Computed values

Q: What does vdW-DF2 give for Mo2Ge (P4/nmm)?
A: The average volume per atom is 17.1 Å^3/atom.

Task: estimate the LDA result for marcasite-type iron diselenide.
Answer: average volume per atom 15.5 Å^3/atom
In experiments on it, the volume is 16.51 Å³/atom (148 K, diffraction).

Q: What does rev-vdW-DF2 give for Zr2TiTe6 (C2/m)?
A: The average volume per atom is 30.0 Å^3/atom.

Task: estimate the LAK result for CaAl2Si2-type BaCd2As2.
Answer: average volume per atom 29.3 Å^3/atom